DFT results

1. rock-salt lithium chloride: PBEsol aggregate compressional wave velocity VP 5.547 km s⁻¹, transverse elastic wave velocity in the polycrystal 3.306 km s⁻¹, ΘD (elastic) 430.4 K [measured: longitudinal speed of sound 5.26 km/s (298 K), transverse speed of sound 3.058 km/s (NaCl structure, polycrystal, derived from elastic constants and density, VRH average), Debye temperature 429 K (NaCl structure, from elastic constants, near 0 K)]
2. c-boron nitride, under biaxial strain of -0.5% in the (001) plane: PBEsol aggregate compressional wave velocity VP 16.14 km s⁻¹, transverse elastic wave velocity in the polycrystal 10.55 km s⁻¹, ΘD (elastic) 1913 K [measured: unstrained BN (zinc blende, F-43m): longitudinal speed of sound 16000 m/s (orientational average, inelastic X-ray scattering); unstrained BN (zincblende, F-43m): transverse speed of sound 10780 m/s (orientational average, from measured elastic moduli), Debye temperature 1700 K]
3. rock-salt scandium arsenide (space group Fm-3m), at 10 GPa: PET-OMAD-S (machine-learned potential) aggregate compressional wave velocity VP 6.154 km s⁻¹, transverse elastic wave velocity in the polycrystal 3.322 km s⁻¹, ΘD (elastic) 421.3 K
4. barium hexaboride (space group Pm-3m): PBE aggregate compressional wave velocity VP 8.587 km s⁻¹, transverse elastic wave velocity in the polycrystal 5.490 km s⁻¹, ΘD (elastic) 805.0 K [measured: Debye temperature 824 K]